First-principles data

| formula | symmetry | case | theory | remark | result | experimental value |
|---|---|---|---|---|---|---|
| ordered Mg$_{0.5}$Hg$_{0.5}$S | P$\bar{4}$m2 | - | DFT (r2SCAN) | - | hole effective mass (harmonic mean over directions) 0.422 m_0; energy relative to the R$\bar{3}$m phase -33.83 meV/atom | - |
| ordered Mg$_{0.4}$Cd$_{0.6}$Se$_{0.2}$Te$_{0.8}$ | R3m | +2.4% equibiaxial strain in (10$\bar{1}$0) | hybrid DFT (HSE06) | - | calculated band gap E$_{g}$ 1.29 eV | - |
| 2H-BaNiO3 | P63/mmc | +2% biaxial strain in the (0001) plane | mBJ | - | calculated band gap E$_{g}$ 2.71 eV | - |
| Mo3Pt | P2/m | - | DFT (r2SCAN) | - | volume per atom 15.5 Å^3/atom | Mo3Pt (Pm-3n): volume 15.50 Å³/atom (diffraction) |
| Ti2TaVMn | Fmm2 | - | BLYP | doubtful: it includes the strain energy of another functional's geometry | mixing enthalpy with respect to I4/mmm Ti$_{2}$V$_{2}$Mn and I4/mmm Ti$_{2}$Ta$_{2}$Mn 23.27 meV/atom | - |
| GaBrI$_{2}$ | C2/m | at p = 3 GPa | r²SCAN+D3(BJ) | - | volume per atom 33.5 Å^3/atom | - |
| intermetallic HfPd$_{5}$ | Cmmm | - | DFT (r2SCAN) | - | volume per atom 15.6 Å^3/atom | - |
| cesium gold copper arsenide (Cs$_{4}$AuCuAs$_{2}$) | C2/m | under uniaxial strain of -1.5% in the [100] direction | DFT (PBEsol) | doubtful | mean clamped-ion dielectric constant 7.564; isotropically averaged refractive index n(λ → ∞) 2.750 | - |
| intermetallic WPt | Pmma | - | vdW-DF2 | - | E$_{form}$ -0.15 eV atom⁻¹ | - |
| P$_{4}$Se$_{3}$ | Pnma | - | r²SCAN+D3(BJ) | without LO-TO splitting | highest Γ-point phonon frequency 492 cm-1 | - |
| Ta$_{2}$VSi$_{2}$Ge | Cmmm | - | hybrid DFT (HSE06) | - | average DOS within approximately ±0.2 eV of the Fermi level 0.385 states/eV per atom | - |
| vanadium tungsten carbide (V$_{2}$WC$_{2}$) | R3m | - | PET-OMat-S (machine-learned potential) | - | lowest zone-center optical phonon frequency (negative if imaginary) 114.2 cm-1 | - |
| Ti2Os | P-3m1 | - | r²SCAN+SOC | - | total magnetic moment per atom 0.42 μB per atom | - |
| scheelite-type CaMoO$_{4}$ | I4$_{1}$/a | under uniaxial strain of +2% in the [001] direction | r²SCAN+rVV10 | - | calculated minimum direct energy gap 3.765 eV | unstrained CaMoO4 (tetragonal scheelite, I41/a): band gap 3.79 eV (powder, UV-vis diffuse reflectance) |
| RbK2NaBr4 | P2/m | +1.5% biaxial strain in the (001) plane | r²SCAN+D3(BJ)-ATM | - | E$_{strain}$ 1.079 meV/atom; mean biaxial stress (tension positive) 0.330 GPa | - |
| CsTaOBr2Cl2 | No. 5 | - | DFT (r2SCAN) | - | highest zone-center phonon frequency of the computed cell 632.4 cm-1; mixing enthalpy with respect to C2 CsTaOCl$_{4}$ and C2 CsTaOBr$_{4}$ -6.301 meV/atom | - |